GGA-PBEsol gives VSrEuO4 (space group I4mm, no. 107) (uniaxial [100] strain of +2%) a volume of 12.8 Å³ per atom.
PET-MAD-S 1.6+D3(BJ) (machine-learned potential) gives trigonal Te (space group P3121) (remark: without LO-TO splitting) a top optical phonon of 136 cm⁻¹. Experiment gives Te (P3121) a highest zone-centre phonon of 141 cm⁻¹ (Raman at room temperature).
GGA-PBE predicts that Li2CoRhO4 (space group C2/m) has a lattice constant a of 9.535 Å, a lattice constant b of 2.944 Å, a lattice constant c of 5.167 Å, a density of 5.575 g/cm³, a mean distance to the nearest neighbour of 1.997 Å and a β of the conventional cell of 100.1 °.
CHGNet 0.3.0+D3(BJ) (machine-learned potential) gives cubic LaAlO3 (space group Pm-3m) (-3% uniaxial strain along [110]) a volume of 10.7 Å³ per atom. Experimentally, unstrained LaAlO3 (Pm-3m) has a volume of 11.11 Å³/atom (diffraction).